Computed values

MnP-type PdSi (Pnma), -1% biaxial strain in the (001) plane
functional: DFT (PBEsol)
V/N: 14 A^3/atom
experiment: unstrained PdSi (Pnma): volume = 14.51 Å³/atom (diffraction)

As2 Ge1 Te4 (R-3m), -1.2% biaxial strain in the (0001) plane
functional: rVV10
remark: without LO-TO splitting
top zone-centre optical mode: 184 cm^-1

Cu2 Ga1 S3 (Cm)
functional: DFT (PBEsol)
V/N: 18 A^3/atom

CaSn2As (P4/mmm)
functional: HSE06 hybrid DFT
formation energy from the elements: -0.3 eV per atom

Cd1 Mg2 S2 Se2 Zn1 (C2)
functional: r2SCAN meta-GGA
static εr: 8

VWRhPt (Pmmm)
functional: PET-OMat-S (machine-learned potential)
bulk modulus: 260 GPa

Cs2 I4 K1 Rb1 (Cmmm)
functional: DFT (PBEsol)
V/N: 51 A^3/atom

C15 LaCo2 (Fd-3m)
functional: r2SCAN meta-GGA
frequency of the lowest Γ-point optical mode (negative values denote imaginary frequencies): 97.67 cm^-1